| compound | symmetry | system | lab value | functional | remark | result |
|---|---|---|---|---|---|---|
| HfTe$_{4}$Ti | #74 | Sc$_\text{Hf}$, 1 out of 4 | - | DFT (PBEsol) | - | energy of substitution -0.57 eV |
| Heusler AlNbRu$_{2}$ | - | Au$_\text{Al}$, 1 out of 8 | - | r2SCAN meta-GGA | - | lattice parameter a 6.169 Å; mean dopant–neighbour distance over the 8 closest atoms 2.754 Å; lattice volume change on a per-atom basis 0.710 % |
| Cl$_{4}$ORe | #79 | neutral v$_\text{Cl}$, 30-atom supercell | - | rVV10 | - | total spin moment m$_{s}$ of the cell 6 μB; maximum local spin moment 0.622 μB |
| AlCrLa$_{3}$S$_{7}$ | #173 | neutral v$_\text{S}$ (site 2 of 3), 24-atom supercell | - | r2SCANh | - | calculated energy separation between the highest filled and lowest empty states 0.789 eV; total spin moment m$_{s}$ of the cell 8 μB; maximum local spin moment 3.930 μB |
| Ag$_{2}$AuCa$_{4}$ | #166 | Pt$_\text{Ag}$, 1 out of 8 | - | SCAN+rVV10 | doubtful: it includes the strain energy of another functional's geometry | energy of substitution -1.71 eV |
| AlAs$_{2}$Ga$_{3}$P$_{2}$ | #38 | - | - | r2SCAN meta-GGA | - | calculated width of the largest electronic gap close to E$_{F}$ 1.568 eV; calculated energy separation between the highest filled and lowest empty states 1.568 eV |
| CNNb$_{2}$ | #44 | - | - | r2SCAN meta-GGA | - | average volume per atom 11.2 Å^3/atom |
| CoRu$_{4}$Ta$_{2}$Ti$_{3}$ (110) surface | #99 | 6.4 Å thin film | - | r2SCAN meta-GGA | - | calculated energy band gap 0.00 eV |
| AlNb2C | Cm | - | AlNb2C (211 MAX phase, P63/mmc): longitudinal speed of sound 7.165 km/s; AlNb2C (P63/mmc): shear modulus 117 GPa, Young's modulus 286 GPa (polycrystal, ultrasonic speeds of sound), Poisson's ratio 0.21, transverse speed of sound 4.306 km/s (polycrystal, ultrasonic speeds of sound), Debye temperature 540 K (polycrystal, calorimetric, low-temperature heat capacity) | r2SCAN meta-GGA | - | G$_{H}$ 116.7 GPa; Young's modulus (Voigt–Reuss–Hill average) 289.4 GPa; VRH Poisson's ratio 0.239; isotropic aggregate V$_{P}$ 7.289 km s⁻¹; aggregate shear-wave velocity V$_{S}$ 4.267 km s⁻¹; Debye temperature from elastic wave velocities 576.9 K |
| Al$_{2}$MoTa$_{3}$W$_{2}$ | #107 | - | - | HSE06 hybrid DFT | - | isotropic aggregate V$_{P}$ 5.011 km s⁻¹; aggregate shear-wave velocity V$_{S}$ 2.563 km s⁻¹; Debye temperature from elastic wave velocities 336.3 K |
| HfMoZnZr (110) surface | #99 | 7.1 Å thin film | - | r2SCAN+SOC | - | E$_{vac}$ − E$_{F}$ 4.31 eV |
| YFrPo2 | P63/mmc | neutral Po-site vacancy (VPo), 32-atom cell | - | DFT (PBEsol) | doubtful: the moment doesn't fit the electron count, so bands are partly filled on this k-mesh | total spin moment m$_{s}$ of the cell 1.091 μB; maximum local spin moment 0.096 μB |
| BrCaO | #12 | neutral v$_\text{Ca}$, 24-atom supercell | - | M06-SX | - | calculated width of the largest electronic gap close to E$_{F}$ 3.521 eV; calculated energy separation between the highest filled and lowest empty states 0.337 eV; total spin moment m$_{s}$ of the cell 2 μB; maximum local spin moment 0.362 μB |
| AlCr | #227 | neutral Cr$_\text{Al}$, chromium-rich, 32 atoms/cell | - | SevenNet-0 (machine-learned potential) | - | formation energy -0.20 eV |
| C$_{7}$Hf$_{5}$Ti$_{2}$ | #12 | N$_\text{C}$ (site 2 of 4), 1 out of 21 | - | HSE06 hybrid DFT | - | DOS within ~0.4 eV of E$_{F}$ 0.095 states/eV per atom |
| Co$_{2}$GeMn | #225 | As$_\text{Mn}$, 1 out of 8 | - | DFT (PBEsol) | - | lattice parameter a 5.674 Å; mean dopant–neighbour distance over the 8 closest atoms 2.400 Å; lattice volume change on a per-atom basis 1.132 % |
| KCaBiI6 | P312 | - | - | DFT (PBEsol) | - | electron effective mass m* 0.88 m0 |
| magnesium sesquicarbide | #14 | F$_\text{C}$ (2-fold site), 1 out of 18 | - | r2SCAN meta-GGA | - | total spin moment m$_{s}$ of the cell 1 μB; maximum local spin moment 0.228 μB |
| La4Cu3S4O4 | Fmm2 | - | - | HSE06 hybrid DFT | - | DOS within ~0.4 eV of E$_{F}$ 0.332 states/eV per atom |
| PtPd2Ge4 | R-3m | (11-20) surface, 7.9 Å film | - | r2SCAN meta-GGA | - | surface formation energy 1.01 J/m2 |
| tetragonal PbTiO3 | P4mm | Sb substituting for Pb, 1 in 8 | - | DFT-LDA | doubtful | total spin moment m$_{s}$ of the cell 0.072 μB; maximum local spin moment 0.010 μB |
| BaZnBiSb | C2/m | neutral Sb-on-Bi antisite, 32-atom cell, from the pure elements | - | optB88-vdW | doubtful: it includes the strain energy of another functional's geometry | formation energy -0.17 eV |
| D03 AlV$_{3}$ | - | neutral Va$_\text{Al}$, vanadium-rich, 32 atoms/cell | - | r2SCAN meta-GGA | - | formation energy 2.28 eV |
| RhPd3 | Pm-3m | neutral C interstitial, 32-atom cell | - | r2SCAN+SOC | - | DOS within ~0.4 eV of E$_{F}$ 1.466 states/eV per atom |
| LaY2ScP4 | P2/m | Si substituting for P (next to 1 La, 2 Sc and 3 Y), 1 in 16 | - | BLYP | - | DOS within ~0.4 eV of E$_{F}$ 0.245 states/eV per atom |
| NaMoF6 | Fm-3m | (001) surface, 4.2 Å film | - | SCAN+rVV10 | - | maximum local spin moment 0.846 μB |
| Co5CuAl6 | Cmmm | - | - | DFT-LDA | - | DOS within ~0.4 eV of E$_{F}$ 0.566 states/eV per atom; maximum local spin moment 0.000 μB |
| BeCd$_{3}$Te$_{4}$ | #121 | - | - | r2SCAN meta-GGA | - | bulk modulus 45 GPa |
| Sb$_{2}$SeTe$_{2}$ | #10 | - | - | r2SCAN+D3(BJ) | - | m$_{h}$* (harmonic average over directions) 0.122 m0 |
| Ac$_{2}$MgNiO$_{6}$ | #225 | N$_\text{O}$, 1 out of 24 | - | PBEsol+U | - | total spin moment m$_{s}$ of the cell 1 μB; maximum local spin moment 0.535 μB |
| HfS$_{2}$Se$_{2}$Ta | #8 | free-standing 2D crystal, 1 layer thick | - | HSE06+D3(BJ) | - | calculated energy band gap 0.00 eV |
| AlNO$_{2}$Zn$_{2}$ | #36 | - | - | WC | - | m$_{h}$* (harmonic average over directions) 0.956 m0 |